DFT results

- Rb3CoCl5 (space group P2221): r²SCAN+U+rVV10 largest atomic moment 2.58 μB, magnetisation 0.00 T, lead of parallel spins over the best other order -12 meV per magnetic atom
- K8Fe3S8 (space group C2): DFT (r2SCAN) largest atomic moment 3.51 μB, magnetisation 0.09 T, lead of parallel spins over the best other order -106.5 meV per magnetic atom
- tetragonal Sr$_2$FeRuO$_6$ (space group I4/mmm): r²SCAN+U largest atomic moment 3.87 μB, magnetisation 0.00 T, lead of parallel spins over the best other order -96 meV per magnetic atom
- MgCoCrO4 (space group #74): r²SCAN+U largest atomic moment 2.42 μB, magnetisation 0.00 T, lead of parallel spins over the best other order -13.8 meV per magnetic atom
- rhombohedral MgFeO$_3$ (space group R3): DFT (r2SCAN) largest atomic moment 3.74 μB, magnetisation 0.24 T, lead of parallel spins over the best other order -40 meV per magnetic atom
- Tl2AgPdF6 (space group Fm-3m): DFT (r2SCAN) largest atomic moment 0.82 μB, magnetisation 0.07 T, size of the spin polarisation at Fermi level 100 %, lead of parallel spins over the best other order 23 meV per magnetic atom
- Li5Nd4C (space group I4mm): r²SCAN+rVV10 (remark: 4f moments left out; the magnetic order is undecided) largest atomic moment 0.15 μB, magnetisation 0.06 T, size of the spin polarisation at Fermi level 5 %, lead of parallel spins over the best other order -3.2 meV per magnetic atom
- orthorhombic vanadium(III) oxyfluoride (VOF) (space group Pmn2$_1$): DFT-PBE largest atomic moment 1.51 μB, magnetisation 0.70 T, size of the spin polarisation at Fermi level 100 %, lead of parallel spins over the best other order 4 meV per magnetic atom
- huntite-type gadolinium aluminum borate: DFT (r2SCAN) largest atomic moment 6.88 μB, magnetisation 0.45 T, lead of parallel spins over the best other order 0.0 meV per magnetic atom
- NaV2O3 (space group P1): r²SCAN+U largest atomic moment 1.88 μB, magnetisation 0.00 T, lead of parallel spins over the best other order -121.9 meV per magnetic atom
- orthorhombic FeGe$_2$AsO$_8$ (space group Cmmm): r²SCAN+U largest atomic moment 4.01 μB, magnetisation 0.00 T, lead of parallel spins over the best other order -20 meV per magnetic atom
- orthorhombic Ca$_2$CoTcO$_5$ (space group Pnma): DFT (r2SCAN) largest atomic moment 2.29 μB, magnetisation 0.00 T, lead of parallel spins over the best other order -132 meV per magnetic atom
- triclinic K$_3$NiO$_2$(O$_2$) (space group P$\bar{1}$): r²SCAN+U (remark: the magnetic order is undecided) largest atomic moment 0.49 μB, magnetisation 0.09 T, size of the spin polarisation at Fermi level 100 %, lead of parallel spins over the best other order 2.1 meV per magnetic atom
- Cu2O(SeO4) (space group C2/m): DFT (r2SCAN) largest atomic moment 0.64 μB, magnetisation 0.00 T, lead of parallel spins over the best other order -17 meV per magnetic atom
- tetragonal Ba$_3$TiTc$_2$O$_9$ (space group P4/mmm): DFT (r2SCAN) largest atomic moment 1.48 μB, magnetisation 0.00 T, lead of parallel spins over the best other order -407 meV per magnetic atom
- ErTiGe (space group P4/nmm): DFT-PBE (remark: 4f moments left out) largest atomic moment 0.23 μB, magnetisation 0.03 T, size of the spin polarisation at Fermi level 25 %, lead of parallel spins over the best other order 1 meV per magnetic atom [lab value: ordered moment 8.6 μB (for Er, give or take 0.2, at 2 K, by neutron diffraction, on a powder), saturation moment per atom 2.767 μB (polycrystal, in a saturating field, 2 K, magnetisation isotherm up to 7 T)]
- Ag3Ni2F7 (space group P-1): r²SCAN+U largest atomic moment 1.74 μB, magnetisation 0.00 T, lead of parallel spins over the best other order -10.2 meV per magnetic atom
- rhombohedral sodium hexafluorochromate(III) (Na$_3$CrF$_6$) (space group R$\bar{3}$): r²SCAN+U largest atomic moment 2.41 μB, magnetisation 0.28 T, lead of parallel spins over the best other order 0.0 meV per magnetic atom
- tetragonal CaCuF$_4$ (space group I4/mcm): DFT-PBE largest atomic moment 0.71 μB, magnetisation 0.00 T, lead of parallel spins over the best other order -3 meV per magnetic atom
- tetragonal DyScGe (space group I4/mmm): DFT (r2SCAN) (remark: 4f moments left out) largest atomic moment 0.26 μB, magnetisation 0.14 T, size of the spin polarisation at Fermi level 50 %, lead of parallel spins over the best other order 23 meV per magnetic atom
- RbCaU2Se4 (space group #166): DFT-PBE largest atomic moment 2.51 μB, magnetisation 0.32 T, size of the spin polarisation at Fermi level 85 %, lead of parallel spins over the best other order 0.0 meV per magnetic atom
- tetragonal ScCrO$_4$ (space group I4$_1$/amd): DFT (r2SCAN) largest atomic moment 0.80 μB, magnetisation 0.17 T, size of the spin polarisation at Fermi level 100 %, lead of parallel spins over the best other order 17 meV per magnetic atom
- monoclinic Rb$_2$FeO(PO$_4$) (space group Cc): r²SCAN+U largest atomic moment 3.66 μB, magnetisation 0.00 T, lead of parallel spins over the best other order -216 meV per magnetic atom
- rhombohedral La$_3$Mn$_2$Fe$_3$O$_{12}$ (space group R3): PBE+U (remark: the magnetic order is undecided) largest atomic moment 4.23 μB, magnetisation 0.15 T, lead of parallel spins over the best other order -126 meV per magnetic atom
- orthorhombic CaTaS$_3$ (space group Cmcm): DFT (r2SCAN) largest atomic moment 0.13 μB, magnetisation 0.03 T, size of the spin polarisation at Fermi level 42 %, lead of parallel spins over the best other order 4.3 meV per magnetic atom
- orthorhombic LaMnC$_2$ (space group Amm2): DFT (r2SCAN) largest atomic moment 2.67 μB, magnetisation 0.46 T, size of the spin polarisation at Fermi level 19 %, lead of parallel spins over the best other order 55 meV per magnetic atom
- tetragonal Gd$_5$Au$_{10}$Cd$_3$In$_2$ (space group I4/mmm): DFT (r2SCAN) largest atomic moment 7.11 μB, magnetisation 1.00 T, size of the spin polarisation at Fermi level 0.0 %, lead of parallel spins over the best other order 7 meV per magnetic atom
- monoclinic ZnCoGe$_2$O$_6$ (space group C2/c): r²SCAN+U largest atomic moment 2.62 μB, magnetisation 0.00 T, lead of parallel spins over the best other order -2 meV per magnetic atom
- trigonal Ni$_6$Fe$_2$O$_9$ (space group P$\bar{3}$1m): r²SCAN+U largest atomic moment 3.98 μB, magnetisation 0.00 T, lead of parallel spins over the best other order -112 meV per magnetic atom
- Gd2Be2O5 (space group Cc): DFT-PBE largest atomic moment 6.81 μB, magnetisation 0.00 T, lead of parallel spins over the best other order -4 meV per magnetic atom
- cubic Rb$_2$LiUH$_6$ (space group Fm$\bar{3}$m): DFT (r2SCAN) largest atomic moment 2.38 μB, magnetisation 0.00 T, lead of parallel spins over the best other order -1 meV per magnetic atom
- monoclinic La$_2$Mn$_2$O$_5$N (space group C2): DFT (r2SCAN) largest atomic moment 2.79 μB, magnetisation 0.00 T, size of the spin polarisation at Fermi level 0.0 %, lead of parallel spins over the best other order -46 meV per magnetic atom